Relaxed structures from a DFT study of interstitial B in AlP (F-43m)

They can include metastable forms, forms that only their symmetry keeps from distorting, and reference structures, such as a clean host or a free molecule. Many lattices were held, and may come from another functional.

A supercell with the defect (32 Al, 1 B and 32 P atoms, charge +1), relaxed in r2SCAN:
65
Lattice="0 10.945 0 -10.945 0 0 0 0 10.945" pbc="T T T"
Al -5.433 0.014 0.017
Al -2.728 2.744 0.008
Al -8.191 2.772 0.017
Al -5.461 5.478 0.008
Al -0.084 0.159 0.162
Al -8.047 8.122 0.161
P -4.083 1.381 1.384
P -6.824 4.122 1.384
P -1.359 4.109 1.372
P -9.586 6.84 1.372
P -4.096 6.846 1.372
P -1.366 9.564 1.372
P -9.555 1.449 1.452
P -6.756 9.595 1.452
Al -2.728 0.005 2.747
Al -5.46 2.746 2.748
Al -8.201 5.478 2.747
Al -2.737 5.468 2.731
Al -8.191 0.014 2.775
Al -0.009 2.78 2.783
Al -10.94 8.21 2.752
Al -5.425 8.196 2.783
P -6.824 1.381 4.125
P -1.359 1.369 4.112
P -9.558 4.108 4.111
P -4.096 4.109 4.112
P -6.836 6.846 4.112
P -1.371 6.834 4.096
P -9.571 9.579 4.106
P -4.097 9.592 4.111
Al -0.013 5.435 5.438
Al -2.77 8.192 5.439
Al -5.461 0.005 5.48
Al -8.2 2.744 5.481
Al -2.737 2.727 5.471
Al -5.477 5.468 5.471
Al -8.218 8.206 5.466
Al 0.001 10.932 5.466
P -9.586 1.369 6.843
P -4.096 1.369 6.849
P -6.836 4.109 6.849
P -1.371 4.093 6.837
P -9.569 6.771 6.774
P -4.112 6.834 6.837
P -6.836 9.564 6.843
P -1.433 9.581 6.775
Al -0.231 7.973 7.978
Al -8.046 0.159 8.124
Al -10.94 2.749 8.213
Al -5.425 2.78 8.199
Al -2.77 5.435 8.195
Al -8.218 5.463 8.209
Al -5.456 8.21 8.213
Al -2.742 10.932 8.209
B -10.007 9.142 9.146
P -6.756 1.449 9.598
P -1.365 1.369 9.567
P -9.571 4.103 9.582
P -4.097 4.108 9.595
P -6.836 6.84 9.567
P -1.434 6.771 9.584
P -4.102 9.579 9.582
P -9.008 10.143 10.145
Al 0.001 5.463 10.935
Al -2.742 8.206 10.935

A supercell with the defect (108 Al, 1 B and 108 P atoms, charge +1), relaxed in r2SCAN:
217
Lattice="0 16.4175 0 -16.4175 0 0 0 0 16.4175" pbc="T T T"
Al -10.901 0.015 0.014
Al -5.478 0.001 0.001
Al -8.193 2.746 0.004
Al -2.746 2.743 0.001
Al -13.667 2.78 0.014
Al -10.935 5.488 0.004
Al -5.47 5.475 0.001
Al -0.003 5.479 0.004
Al -13.681 8.204 0.001
Al -8.207 8.211 0.001
Al -2.74 8.203 -0.001
Al -10.939 10.936 0.001
Al -5.478 10.942 -0.001
Al -8.203 13.678 0.004
Al -0.09 0.166 0.167
Al -13.516 13.592 0.167
P -9.557 1.383 1.383
P -4.103 1.366 1.366
P -12.298 4.125 1.383
P -6.832 4.109 1.374
P -1.372 4.108 1.369
P -15.05 6.842 1.37
P -9.572 6.849 1.374
P -4.105 6.841 1.369
P -12.316 9.578 1.366
P -6.84 9.576 1.369
P -1.369 9.576 1.366
P -15.065 12.309 1.367
P -9.574 12.31 1.369
P -4.106 12.312 1.366
P -6.84 15.049 1.37
P -1.373 15.034 1.367
P -15.031 1.458 1.457
P -12.223 15.067 1.457
Al -8.194 0.004 2.746
Al -2.746 0.001 2.743
Al -10.934 2.747 2.747
Al -5.468 2.74 2.739
Al -13.677 5.488 2.746
Al -8.204 5.477 2.739
Al -2.742 5.476 2.737
Al -10.942 8.214 2.739
Al -5.474 8.208 2.735
Al -0.003 8.207 2.737
Al -13.68 10.936 2.743
Al -8.205 10.94 2.737
Al -2.738 10.944 2.733
Al -5.474 13.679 2.737
Al -13.667 0.015 2.78
Al -0.014 2.798 2.798
Al -16.413 13.686 2.754
Al -10.883 13.668 2.798
P -12.298 1.383 4.124
P -6.832 1.374 4.109
P -1.372 1.369 4.108
P -15.038 4.136 4.136
P -9.57 4.112 4.112
P -4.102 4.105 4.105
P -12.308 6.849 4.109
P -6.839 6.843 4.105
P -1.37 6.84 4.102
P -15.053 9.575 4.104
P -9.576 9.579 4.105
P -4.105 9.576 4.099
P -12.313 12.31 4.108
P -6.842 12.311 4.102
P -1.369 12.312 4.102
P -4.107 15.046 4.104
P -15.046 15.052 4.113
P -9.546 15.061 4.136
Al -10.935 0.004 5.487
Al -5.471 0.001 5.474
Al -0.003 0.004 5.478
Al -13.677 2.746 5.487
Al -8.204 2.739 5.477
Al -2.742 2.737 5.476
Al -10.942 5.477 5.477
Al -5.474 5.472 5.472
Al -0.006 5.486 5.485
Al -13.68 8.21 5.474
Al -8.21 8.208 5.472
Al -2.743 8.205 5.465
Al -10.944 10.94 5.476
Al -5.477 10.939 5.465
Al -0.003 10.941 5.471
Al -13.677 13.678 5.478
Al -8.196 13.676 5.485
Al -2.74 13.678 5.471
P -15.05 1.37 6.842
P -9.572 1.374 6.849
P -4.105 1.369 6.841
P -12.308 4.109 6.849
P -6.839 4.105 6.842
P -1.37 4.103 6.839
P -15.045 6.839 6.839
P -9.576 6.843 6.842
P -4.106 6.837 6.837
P -12.312 9.576 6.841
P -6.844 9.575 6.837
P -1.373 9.569 6.83
P -15.051 12.309 6.837
P -9.579 12.311 6.839
P -4.113 12.308 6.83
P -12.312 15.049 6.842
P -1.372 15.048 6.837
P -6.843 15.053 6.839
Al -13.681 0.001 8.203
Al -8.207 0.001 8.211
Al -2.74 -0.001 8.203
Al -10.942 2.74 8.214
Al -5.474 2.735 8.208
Al -0.003 2.737 8.206
Al -13.68 5.474 8.211
Al -8.209 5.472 8.207
Al -2.743 5.466 8.204
Al -10.946 8.208 8.208
Al -5.479 8.202 8.202
Al -0.009 8.19 8.19
Al -13.682 10.941 8.203
Al -8.216 10.939 8.204
Al -2.751 10.931 8.19
Al -10.944 13.679 8.206
Al -5.491 13.673 8.19
Al -0.01 13.671 8.198
P -15.046 9.542 9.542
P -4.14 15.053 9.542
P -12.316 1.366 9.578
P -6.841 1.369 9.576
P -1.369 1.367 9.575
P -15.052 4.104 9.575
P -9.576 4.105 9.579
P -4.105 4.099 9.576
P -12.312 6.841 9.576
P -6.844 6.837 9.575
P -1.373 6.83 9.569
P -9.583 9.576 9.576
P -4.113 9.569 9.569
P -12.315 12.312 9.575
P -6.851 12.308 9.569
P -1.384 12.297 9.555
P -15.055 15.044 9.563
P -9.578 15.047 9.575
Al -10.939 0.001 10.936
Al -5.478 -0.001 10.941
Al -13.68 2.742 10.936
Al -8.205 2.737 10.939
Al -2.738 2.733 10.943
Al -10.944 5.476 10.939
Al -5.477 5.466 10.938
Al -0.003 5.471 10.941
Al -13.682 8.203 10.941
Al -8.216 8.205 10.938
Al -2.751 8.19 10.931
Al -10.948 10.944 10.943
Al -5.491 10.931 10.931
Al -0.024 10.878 10.878
Al -13.701 13.673 10.924
Al -8.21 13.678 10.941
Al -2.803 13.658 10.878
Al -0.009 16.398 10.924
P -15.055 12.223 12.223
P -1.458 15.044 12.223
P -15.065 1.365 12.309
P -9.574 1.369 12.309
P -4.106 1.366 12.312
P -12.313 4.108 12.309
P -6.842 4.102 12.311
P -1.369 4.101 12.313
P -15.051 6.837 12.309
P -9.579 6.84 12.311
P -4.112 6.83 12.309
P -12.315 9.575 12.312
P -6.851 9.569 12.309
P -1.384 9.556 12.298
P -9.58 12.313 12.313
P -4.126 12.298 12.298
P -12.316 15.034 12.309
P -6.844 15.048 12.309
Al -0.255 13.426 13.419
Al -13.519 0.163 13.593
Al -8.203 0.004 13.678
Al -5.474 2.737 13.678
Al -16.413 2.753 13.686
Al -10.884 2.797 13.667
Al -13.677 5.479 13.678
Al -8.196 5.485 13.675
Al -2.74 5.471 13.678
Al -10.944 8.207 13.678
Al -5.49 8.191 13.672
Al -0.01 8.198 13.671
Al -13.701 10.924 13.672
Al -8.21 10.942 13.678
Al -2.801 10.88 13.657
Al -10.928 13.686 13.686
Al -5.483 13.671 13.671
Al -2.757 16.398 13.672
B -15.501 14.598 14.588
P -6.84 1.37 15.049
P -1.372 1.365 15.034
P -4.106 4.104 15.046
P -12.312 6.842 15.049
P -1.372 6.837 15.048
P -15.055 9.563 15.044
P -9.578 9.575 15.046
P -1.454 12.228 15.042
P -12.316 12.309 15.034
P -6.844 12.31 15.048
P -4.118 15.044 15.044
P -12.225 1.456 15.067
P -15.047 4.113 15.052
P -9.546 4.135 15.061
P -6.842 6.839 15.053
P -4.138 9.543 15.053
P -9.569 15.052 15.052
P -14.505 15.594 15.6
Al -0.008 10.925 16.397
Al -2.756 13.673 16.397

A supercell with the defect (32 Al, 1 B and 32 P atoms, charge +1), relaxed in HSE06 with r2SCAN's correction to the forces for the k-mesh:
65
Lattice="0 10.9393 0 -10.9393 0 0 0 0 10.9393" pbc="T T T"
Al -5.445 0.005 0.002
Al -8.2 2.76 0.002
Al -0.107 0.154 0.151
Al -8.052 8.099 0.15
P -9.568 1.441 1.441
P -4.096 1.371 1.37
P -6.835 4.109 1.37
P -1.371 4.099 1.361
P -9.596 6.825 1.362
P -4.106 6.834 1.361
P -1.38 9.549 1.362
P -6.765 9.577 1.44
Al -5.469 2.736 2.734
Al -8.206 5.467 2.734
Al -2.747 5.458 2.718
Al -0.006 8.199 2.74
Al -2.739 10.938 2.734
Al -8.201 0.005 2.758
Al -0.02 2.776 2.774
Al -5.43 8.185 2.773
P -6.835 1.37 4.109
P -1.371 1.361 4.099
P -9.564 4.102 4.102
P -4.107 4.098 4.098
P -6.844 6.834 4.098
P -1.382 6.823 4.083
P -9.578 9.566 4.093
P -4.103 9.58 4.102
Al -0.023 5.431 5.429
Al -8.225 8.192 5.45
Al -2.774 8.182 5.429
Al -8.206 2.736 5.465
Al -2.747 2.72 5.457
Al -5.485 5.458 5.457
Al -5.47 10.938 5.465
Al -0.013 10.919 5.45
P -9.596 1.362 6.825
P -4.107 1.361 6.835
P -6.844 4.098 6.835
P -1.383 4.084 6.823
P -9.577 6.766 6.766
P -4.121 6.823 6.823
P -6.843 9.549 6.825
P -1.438 9.567 6.767
Al -0.218 7.986 7.986
Al -8.053 0.153 8.098
Al -0.006 2.743 8.197
Al -5.43 2.775 8.184
Al -2.775 5.431 8.181
Al -8.225 5.452 8.191
Al -5.463 8.199 8.197
Al -2.753 10.919 8.191
B -9.981 9.162 9.163
P -1.38 1.363 9.549
P -6.843 6.825 9.549
P -6.765 1.44 9.577
P -9.579 4.093 9.566
P -4.103 4.102 9.58
P -1.439 6.766 9.567
P -4.112 9.566 9.566
P -8.984 10.162 10.161
Al -2.739 2.736 10.936
Al -5.469 5.466 10.936
Al -0.013 5.452 10.917
Al -2.753 8.192 10.917
